valentinite (Sb2O3): theory against experiment

Density: expt.: 5.67 g/cm³ (valentinite, listed as specific gravity); 5.7 g/cm³ (valentinite); 5.76 g/cm³ (valentinite, printed as specific gravity) | calculated: r2SCAN 5.66 g/cm³; PBE+D3(BJ) 5.881 g/cm³; PBEsol 5.947 g/cm³; rev-vdW-DF2 5.864 g/cm³; HSE06 5.42 g/cm³; r2SCAN+rVV10 5.94 g/cm³; HSE06+D3 6.14 g/cm³; r2SCAN+U+rVV10 5.94 g/cm³; r2SCAN+D4 5.86 g/cm³; PBE 5.22 g/cm³; r2SCANh 5.67 g/cm³
Highest zone-center phonon (calculated without LO-TO splitting): expt.: 683 cm⁻¹ (by Raman scattering); 683.3 cm⁻¹ (powder, Raman) | calculated: r2SCAN 715 cm⁻¹; PBEsol 660 cm⁻¹; r2SCAN+rVV10 705 cm⁻¹; r2SCANh 740 cm⁻¹; HSE06 745 cm⁻¹
Formation energy: expt.: -708.7 kJ/mol, or -1.469 eV/atom (formation enthalpy, 298 K, assessed thermochemical value); -692.45 kJ/mol, or -1.4353 eV/atom (formation enthalpy, valentinite (orthorhombic), 298 K); -165.4 kcal/mol, or -1.434 eV/atom (formation enthalpy, orthorhombic) | calculated: SevenNet-0+D3(BJ) (machine-learned potential) -1.42 eV/atom; HSE06 -1.27 eV/atom; MACE-MPA-0+D3(BJ) (machine-learned potential) -1.536 eV/atom; r2SCAN+rVV10 -1.449 eV/atom; rev-vdW-DF2 -1.481 eV/atom; PBEsol -1.362 eV/atom; r2SCAN+U+rVV10 -1.481 eV/atom; r2SCAN -1.403 eV/atom; r2SCANh -1.387 eV/atom; MACE-MPA-0 (machine-learned potential) -1.499 eV/atom; HSE06+D3 -1.296 eV/atom; PBE -1.283 eV/atom; optB88-vdW -1.431 eV/atom; r2SCAN+D4 -1.436 eV/atom
Volume: expt.: 16.50 Å³/atom (diffraction) | calculated: PBE+D3(BJ) 16.46 Å³/atom; MACE-MPA-0 (machine-learned potential) 18.84 Å³/atom; PET-MAD-S 1.6 (machine-learned potential) 16.66 Å³/atom; LDA 15.92 Å³/atom; PBE 17.95 Å³/atom; r2SCAN+D4 16.51 Å³/atom; rev-vdW-DF2 16.51 Å³/atom; HSE06 17.85 Å³/atom; PBEsol 16.28 Å³/atom; PET-OMAD-S+D3(BJ) (machine-learned potential) 15.26 Å³/atom; SevenNet-0+D3(BJ) (machine-learned potential) 16.17 Å³/atom; r2SCAN 17.12 Å³/atom; r2SCAN+rVV10 16.29 Å³/atom; r2SCANh 17.07 Å³/atom
Bulk modulus: expt.: 27 GPa (powder, high-pressure X-ray diffraction); 40 GPa (orthorhombic beta (valentinite), powder, 300 K, synchrotron XRD in diamond anvil cell) | calculated: r2SCAN 24 GPa; r2SCAN+rVV10 33 GPa
Band gap: expt.: 3.3 eV (optical gap, orthorhombic); 3.32 eV (powder, UV-Vis diffuse reflectance) | calculated: LDA 1.84 eV; GW (G₀W₀@r2SCAN) 3.84 eV; PBE+D4 1.89 eV; PBE+D3(BJ) 1.94 eV; SCAN 2.27 eV; PBEsol 1.84 eV; r2SCAN 2.66 eV; PBEsol+D3(BJ) 1.84 eV; LAK 2.44 eV; r2SCAN+D4 2.43 eV; PBE0 3.67 eV; PBE 2.02 eV; HSE06 3.19 eV; r2SCANh 3.26 eV